Computed values

crystal; symmetry; case; method; volume per atom [Å³ per atom]; experimental value
Al2RuCu; Fm-3m, #225; -; DFT-PBEsol; 13.0; -
Ca3InO; Pm-3m, #221; -; r2SCAN+rVV10; 22.9; -
Al7P2As3Sb2; R3m, #160; -; DFT-r2SCAN; 23.9; -
SrCaNI; R3m, #160; -; BLYP+D3(BJ); 24.0; -
ZrTiTa2Ge2; I4mm; -; GAM; 17.9; -
InAl3Sb2P2; P3m1; +0.5% uniaxial strain along [1-100]; DFT-r2SCAN; 26.2; -
GaN; Cmc21, #36; -; DFT (LDA); 11.5; GaN (P63mc): volume = 11.52 Å³/atom (diffraction)
Pd2AgZn; Fm-3m, #225; P = 16 GPa; MS2; 13.6; -
TaNO; C2/m; -2.4% biaxial strain in the (001) plane; DFT-PBEsol; 13.0; unstrained TaNO (C2/m): volume = 13.51 Å³/atom (diffraction)
MgCuZn3O5; Imm2, #44; -; DFT-PBEsol; 11.7; -
Ba2Ca2As2O; I4/mmm, #139; -; WC; 26.2; -
Sc2PdAu3; P4mm, #99; -; PET-OMat-S (machine-learned potential); 18.3; -
IrNiCu; I4mm, #107; P = 2.5 GPa; DFT-r2SCAN; 12.1; -
Mg2Y3Sc; P4/mmm, #123; ε_[100] = -1.5%, uniaxial; PET-OMAD-S (machine-learned potential); 26.8; -
TiRh2; Cmmm, #65; (001)-plane biaxial strain: -0.5%; DFT-PBEsol; 13.9; -
MgSc3Ag2; P4/mmm, #123; -; DFT-PBEsol; 20.4; -